First-principles data

| Crystal | Space group | System | Functional | Remark | Result | observed |
|---|---|---|---|---|---|---|
| Mg2Zn2STe3 | Pmm2 | - | DFT (PBEsol) | - | hole mass (harmonic mean over directions) 0.478 m_e; shear modulus (Hill average) 17.58 GPa; Young's modulus (Hill average) 46.82 GPa; highest zone-centre vibration of the computed cell 335.9 cm⁻¹; energy of mixing from Mg4STe3 and Zn4STe3 in the Pmm2 structure 19.06 meV/atom; Poisson's ratio (Hill average) 0.332 | - |
| MgLa2SnO6 (magnesium lanthanum tin oxide) | No. 148 | - | hybrid DFT (HSE06) | without LO-TO splitting | highest zone-center phonon 690 cm-1 | MgLa2SnO6 (P21/c): highest zone-centre phonon = 668.6 cm⁻¹ (powder, Raman) |
| In4P3Sb | No. 38 | (100) plane strained biaxially by +1.5% | DFT (r2SCAN) | - | energy relative to the unstrained cell 4.357 meV/atom; mean in-plane stress, positive in tension 1.690 GPa | - |
| RbKNaSb (rubidium potassium sodium antimonide) | No. 216 | - | DFT (PBEsol) | - | elastic constant C44 8.53 GPa; Poisson's ratio (Hill average) 0.293; longitudinal speed of sound in a polycrystal 2.864 km/s; transverse speed of sound in a polycrystal 1.548 km/s; elastic Debye temperature 159.3 K | - |
| Si5GeP8 | No. 9 | - | PET-MAD-S 1.6 (machine-learned potential) | - | volume 20.9 Å³/atom | - |
| MoPt2Au2 | P-3m1 | +2% uniaxial strain along [1-100], other dimensions held | EAM (force field) | - | lowest optical phonon at the zone centre (negative if imaginary) 25.64 cm⁻¹ | - |
| L12 TiAl3 | Pm-3m | +1.5% shear strain between [110] and [001] | DFT (PBEsol) | without LO-TO splitting | highest zone-center phonon 356 cm-1 | - |
| Zn2MgS2Se | No. 156 | (0001) plane strained biaxially by -0.5% | DFT (PBEsol) | - | energy relative to the unstrained cell 0.506 meV/atom; mean in-plane stress, positive in tension -0.641 GPa | - |
| SrAg2GaZn intermetallic | No. 44 | - | BEEF-vdW | - | formation energy -0.25 eV/atom | - |
| Fe2Co3Pd intermetallic | No. 99 | lattice fixed to that of Fe2Co3Ni | r2SCAN+rVV10 | - | density of states within about 0.2 eV of the Fermi level 0.571 states/eV per atom; spin polarisation near the Fermi level -52.87 %; largest spin moment on one atom 2.908 μB | - |
| ScAuPtZn intermetallic | No. 216 | - | DFT (PBEsol) | - | formation energy -0.76 eV/atom | - |
| gamma-Si3N4 | Fd-3m | +3% biaxial strain in the (111) plane | AM05 | - | volume 8.7 Å³/atom | unstrained Si3N4 (P63/m): volume = 10.42 Å³/atom (diffraction) |
| CaHfCu2 | P4/mmm | - | DFT (PBEsol) | - | density of states within about 0.2 eV of the Fermi level 0.777 states/eV per atom; mean Fermi velocity 3.258 10⁵ m/s; shear modulus (Hill average) 35.84 GPa; Young's modulus (Hill average) 92.79 GPa; elastic constant C11 111.8 GPa; elastic constant C12 65.06 GPa | - |
| ZrNi2As2 (zirconium nickel arsenide) | No. 164 | - | PET-OMat-S (machine-learned potential) | - | shear modulus (Hill average) 31.04 GPa; Young's modulus (Hill average) 86.46 GPa; elastic constant C11 198.8 GPa; elastic constant C12 92.25 GPa; elastic constant C13 106.7 GPa; elastic constant C33 199.7 GPa | - |
| GeSc4STe6 | P-3m1 | - | HSE03 | - | theoretical band gap 0.45 eV | - |
| NbTi2Se6 (niobium titanium selenide) | No. 148 | - | rVV10 | without LO-TO splitting | highest zone-center phonon 287 cm-1 | - |
| Ag2Zn2AlGaSe6 | P1 | - | DFT (PBEsol) | - | lowest optical phonon at the zone centre (negative if imaginary) 34.30 cm⁻¹ | - |
| LaRhPoO6 | P312 | - | DFT (PBEsol) | - | electron effective mass 1.37 m_e | - |
| Cd2SeTe | I-42d | at 1 GPa | DFT (r2SCAN) | - | lowest optical phonon at the zone centre (negative if imaginary) 35.84 cm⁻¹ | - |
| LiInSSe | I212121 | - | DFT (r2SCAN) | - | static dielectric constant 8.0 | - |
| In4AsP3 | No. 221 | uniaxially strained by -2% along [110] | LDA (VWN) | - | theoretical band gap 0.00 eV | - |
| GeTe | No. 36 | lattice fixed to that of SiTe | HSEsol | - | theoretical band gap 0.00 eV | unstrained GeTe (distorted rock salt, R3m): band gap = 0.6 eV |
| GaB2P2Sb | No. 156 | under 10 GPa | DFT (PBEsol) | - | lowest optical phonon at the zone centre (negative if imaginary) 76.81 cm⁻¹ | - |
| SiO2 | R32 | at 10 GPa | DFT (LDA) | - | theoretical band gap 5.41 eV | SiO2 (quartz, P3121) at ambient pressure: band gap = 9.0 eV (approximate) |